Computed values

Within HSE, CuSiBiS [No. 160] is found to have an onset of strong absorption (10 per μm) of 2.138 eV, a reflectance at 589 nm of 34.28 %, a refractive index at 589 nm of 3.773, an extinction coefficient at 589 nm of 0.429, a refractive index at 193 nm of 2.083 and an extinction coefficient at 193 nm of 1.840.
Within r2SCANh, ZnIn$_{3}$AsTe$_{4}$ [No. 1] is found to have a theoretical band gap of 1.49 eV.
ordered HfPtS$_{0.5}$Se$_{3.5}$ [No. 156] was studied in rev-vdW-DF2, where its density of states within about 0.4 eV of the Fermi level equals 0.175 states/eV per atom.
zincblende InSb [No. 216] was studied in PET-OMat-S (machine-learned potential), where its bulk modulus equals 37 GPa. When it is measured, the bulk modulus is 47.3 GPa.
Within HSE, MgLa$_{2}$FeSe$_{6}$ [No. 148] (remark: doubtful: it includes the strain energy of another functional's geometry) is found to have a formation energy of -1.32 eV/atom.
NbP$_{2}$ [No. 12] (biaxial ε$_{∥}$ = +3%, (001) plane) was studied in optB88-vdW, where its volume equals 17.0 Å³/atom.
Within HSE, ordered YGa$_{0.5}$Al$_{0.5}$N$_{2}$ [No. 12] (uniaxially strained by +0.5% along [010]) is found to have a theoretical smallest direct gap of 2.777 eV, an energy relative to the unstrained cell of 0.108 meV/atom and a uniaxial stress, positive in tension of 0.649 GPa.
Within r2SCAN+D3(BJ), ordered NbS$_{0.5}$Se$_{0.5}$Te [No. 156] is found to have a volume of 23.8 Å³/atom.
Within rev-vdW-DF2, ZnAl$_{2}$S$_{4}$ [No. 164] is found to have a volume of 20.1 Å³/atom. In experiments on ZnAl2S4 (Fd-3m), the volume is 17.88 Å³/atom (diffraction).
Within MACE-MPA-0 (machine-learned potential), MnCo2Ni5 [Cmmm] is found to have a formation energy of -0.01 eV/atom.
AlSb [No. 216] was studied in SCAN, where its volume equals 29.2 Å³/atom. Experiment gives it a volume of 28.86 Å³/atom (diffraction).
C$_{7}$H$_{6}$N$_{2}$ [No. 4] was studied in HSE06+D3, where its lattice constant a equals 7.522 Å, its lattice constant b equals 5.722 Å, its lattice constant c equals 7.650 Å, its density equals 1.369 g/cm³, its mean distance to the nearest neighbour equals 1.130 Å and its β of the conventional cell equals 119.5 °.